Simulation summary

## Hf2PtNiGe2 (P-4m2)
GGA-PBEsol results
remark: doubtful: the gap is so narrow that the bands may be inverted
harmonic average of the effective mass of holes over crystal directions: 0.435 mₑ

## PbGe5C2 (P3m1)
SCAN results
volume per atom: 17.8 Å³/atom

## Fe2Co3Pt3 (P-4m2)
EAM (force field) results
bulk modulus B_0: 203 GPa

## CaCoSi2O6 (C2/c), -1% uniaxial strain along [010]
GGA-PBEsol results
maximum first-shell bond length around calcium: 2.654 angstrom
mean transverse normal strain: 0.264 %

## fergusonite lanthanum niobate (#15), +0.5% biaxial strain in the (010) plane
GGA-PBEsol results
theoretical band gap: 3.63 eV
lab value: LaNbO4 (C2/c): optical gap = 4.35 eV (from a fit that allows for excitons, at an unstated temperature, by diffuse reflectance, on a powder)

## VFeC (#156), -0.8% uniaxial strain along [0001]
r²SCAN results
DOS near E_F (about ±0.2 eV): 0.661 states/eV per atom
mean Fermi speed: 2.803 10⁵ m/s
spin polarization around the Fermi energy: 26.47 %
maximum spin magnetic moment on a single atom: 1.813 μ_B

## NiAg (R-3m)
SevenNet-0 (machine-learned potential) results
wavenumber of the lowest-lying optical phonon at the Brillouin zone centre (negative if imaginary): 94.73 cm-1

## rutile molybdenum dioxide
GGA-PBEsol results
remark: doubtful
DOS near E_F (about ±0.2 eV): 0.526 states/eV per atom

## CaCdC2O6 (#148)
GGA-PBEsol results
total (electronic + ionic) dielectric constant: 9.4

## rutile (titanium dioxide), +0.75% biaxial strain in the (001) plane
GFN1-xTB (tight binding) results
remark: without LO-TO splitting
ω_max(Γ): 654 cm-1
lab value: unstrained TiO2 (rutile, P42/mnm): highest zone-centre phonon = 826 cm⁻¹ (single crystal, B2g mode)

## VFe2Sn (#139)
GGA-PBE results
volume per atom: 13.7 Å³/atom
lab value: VFe2Sn (Fm-3m): volume = 13.23 Å³/atom (diffraction)

## zinc-blende ZnS
PET-OMat-S (machine-learned potential) results
volume per atom: 20.2 Å³/atom
lab value: volume = 19.84 Å³/atom (diffraction)

## Ta3VO10 (#38), +1.6% biaxial strain in the (001) plane
HSEsol results
theoretical direct gap E_g,dir: 3.330 eV

## Cs5Cl3Br2 (Cmmm)
vdW-DF-cx results
remark: without LO-TO splitting
ω_max(Γ): 146 cm-1

## Y2Mn2O7 (Fd-3m), spins ferromagnetic
LDA (VWN)+U results
maximum spin magnetic moment on a single atom: 2.917 μ_B

## RbLaTiO4 (#107), -1.6% biaxial strain in the (100) plane
GGA-PBEsol results
volume per atom: 15.8 Å³/atom

## Ga2AlAs3 (#119)
AM05 results
bulk modulus B_0: 68 GPa

## Sn3SiO8 (#65)
MACE-MPA-0 (machine-learned potential) results
formation energy per atom: -2.00 eV per atom

## Ge3Si5 (#6), -1.6% uniaxial strain along [100]
HSEsol results
theoretical direct gap E_g,dir: 0.593 eV

## Lu2Pd2Cd (P4/mbm)
GGA-PBEsol results
volume per atom: 20.3 Å³/atom

## fcc copper
GGA-PBEsol results
elastic stiffness coefficient c44: 91.08 GPa
Voigt-Reuss-Hill Poisson ratio ν_VRH: 0.342
speed of sound (longitudinal, polycrystalline): 5.126 km/s
polycrystalline transverse sound velocity: 2.515 km/s
elastic Debye temperature θ_D: 372.9 K
lab value: C44 = 75.7 GPa (single crystal, 298 K), Poisson's ratio = 0.343 (rolled), longitudinal speed of sound = 5.01 km/s (298 K), transverse speed of sound = 2325 m/s (293 K), Debye temperature = 310 K (fcc, X-ray diffraction)

## MgAuGa (#189), +2% biaxial strain in the (11-20) plane
r²SCAN results
length of lattice vector a: 7.442 angstrom
unit cell dimension c: 3.453 angstrom
crystallographic density D_x: 8.908 g cm⁻³
mean nearest-neighbour distance: 2.711 angstrom
d_min(Mg–first shell): 2.788 angstrom
maximum first-shell bond length around magnesium: 3.453 angstrom
lab value: unstrained MgAuGa (P-62m): a = 7.368, c = 3.374 Å (296 K, X-ray diffraction)

## Ba2TiSnO6 (#25)
GGA-PBE results
theoretical direct gap E_g,dir: 2.191 eV

## TiWO4 (#7)
GGA-PBEsol results
theoretical band gap: 0.00 eV